Simulation summary

| compound | symmetry | case | functional | remark | maximum zone-center phonon frequency (no LO-TO splitting) [cm⁻¹] | measured |
|---|---|---|---|---|---|---|
| Si-III | - | pressurized to 3 GPa | WC | without LO-TO splitting | 481 | Si (Fd-3m) at ambient pressure: highest zone-centre phonon = 521 cm⁻¹ (at room temperature, by Raman spectroscopy) |
| InAlYN3 | P3m1 | - | GGA-PBEsol | without LO-TO splitting | 628 | - |